formula & space group & system & functional & remark & result & expt. \\
\hline
GaAuO2 & P4mm & - & SCAN & - & density of states within about 0.2 eV of the Fermi level 0.420 states/eV per atom & - \\
Pb5C3Ge2 & P3m1 & - & rev-vdW-DF2 & - & density of states within about 0.2 eV of the Fermi level 0.288 states/eV per atom & - \\
W2Mo2S7Se & Cm & +2.4% biaxial strain in the (100) plane & PBE+D3(BJ) & - & longest distance from S to its first shell of neighbours 2.428 Å; strain normal to the (100) plane -0.788 % & - \\
Sb2SeTe2 & - & isolated sheet & HSE06@PBE & doubtful & ionization energy 5.57 eV & - \\
Bi3Sn2In3Au7 & P3m1 & under biaxial strain of -0.5% in the (0001) plane & PET-MAD-S 1.6 (machine-learned potential) & - & energy relative to the unstrained cell 0.102 meV/atom; mean in-plane stress, positive in tension -0.126 GPa & - \\
LaSi2NbO8 & I-4m2 & +2.25% biaxial strain in the (001) plane, other dimensions held & PBE0@PBE & - & calculated smallest direct gap 4.935 eV & - \\
CdZn3Se4 & Pm & - & PBEsol & - & volume 23.7 Å³/atom & - \\
HfZrO4 & Cmmm & -1% biaxial strain in the (001) plane & PBEsol & - & calculated band gap 3.69 eV & - \\
MoAg & Pm-3m & - & PBEsol & - & volume 16.0 Å³/atom & - \\
FeMn3P4 & Pm & - & RPBE & - & net moment 0.58 μB/atom & - \\
CdPb3SSe3 & R3m & under biaxial strain of -1% in the (0001) plane & PBE & - & volume 27.7 Å³/atom & - \\
GeSiN2O & P21 & - & mBJ & - & calculated band gap 5.34 eV & - \\
PtZrSi & P4222 & under uniaxial strain of -0.5% in the [100] direction & PBEsol & - & density of states within about 0.4 eV of the Fermi level 0.690 states/eV per atom; energy relative to the unstrained cell 0.122 meV/atom; uniaxial stress, positive in tension -0.393 GPa & - \\
ZnCuSi & P-62m & on the lattice of ScCuSi & PBE & - & mean distance to the nearest neighbour 2.521 Å; mean distance from the Zn site to its 15 nearest neighbours 3.016 Å & - \\
TiZrSi2 & Pmn21 & - & PET-OMat-S (machine-learned potential) & - & volume 16.4 Å³/atom & - \\
Co3Fe & Cmmm & - & PBEsol & - & density of states within about 0.2 eV of the Fermi level 1.057 states/eV per atom; mean Fermi velocity 2.795 10⁵ m/s; spin polarisation near the Fermi level -56.59 %; largest spin moment on one atom 2.428 μB & - \\
TiSi2C3 & I-4m2 & under biaxial strain of +2% in the (001) plane & LDA (VWN) & - & calculated band gap 0.82 eV & - \\
Ta2O5 & Cmmm & -1% uniaxial strain along [010] & CHGNet 0.3.0 (machine-learned potential) & - & volume 14.1 Å³/atom & unstrained Ta2O5 (Pmmm): volume 12.73 Å³/atom (diffraction) \\
AlRuLa2O6 & P4/mmm & at a pressure of 12 GPa & PBEsol & - & change in volume -4.957 % & - \\
Sn2PbBaO6 & I4mm & - & HSE06 & - & calculated smallest direct gap 2.760 eV & - \\
CdAg2Au & Fm-3m & - & r2SCAN & - & volume 18.1 Å³/atom & - \\
palladium diselenide & Pa-3 & under biaxial strain of +0.8% in the (111) plane & PET-MAD-S 1.6 (machine-learned potential) & - & volume 20.6 Å³/atom & unstrained PdSe2 (Pbca): volume 21.20 Å³/atom (diffraction) \\
Zn3S2Se & P3m1 & under biaxial strain of +1.2% in the (11-20) plane & PBE & - & calculated smallest direct gap 1.272 eV & - \\
AlGaIn2Se6 & - & isolated sheet, +6% equibiaxial in-plane strain & revPBE+D3(BJ) & - & mean electron mass 0.36 m_e & - \\
alpha-trigermanium tetranitride & - & - & MS2 & doubtful: it includes the strain energy of another functional's geometry & energy of formation -0.08 eV/atom & Ge3N4 (phase not stated): formation enthalpy -15.7 kcal/mol (298 K) \\
BiFeSrBaO6 & F-43m & - & HSE03 & not the ground state & calculated band gap 0.00 eV & - \\
Pb4HgPd & I422 & - & WC & - & calculated band gap 0.00 eV & - \\
CdI2-type stannic selenide & - & - & vdW-DF-C09 & doubtful: the gap is so narrow that the bands may be crossed or inverted & calculated band gap 0.04 eV & band gap 1.02 eV \\
NbSb2O6 & Pbca & - & PBEsol & - & density 5.860 g/cm³; mean distance to the nearest neighbour 2.012 Å; lattice constant a 5.182 Å; lattice constant b 5.466 Å; lattice constant c 17.31 Å; mean distance from the Sb site to its 7 nearest neighbours 2.395 Å & - \\
MoW & Imma & under uniaxial strain of -1.2% in the [010] direction & EAM (force field) & - & energy relative to the unstrained cell 2.554 meV/atom; uniaxial stress, positive in tension -4.283 GPa & - \\
Hf2SrCaO6 & P4/mmm & at a pressure of 5 GPa & MACE-MPA-0 (machine-learned potential) & - & volume 13.6 Å³/atom & - \\
Sc4GeTe7 & P-3m1 & - & r2SCAN & - & calculated band gap 0.69 eV & - \\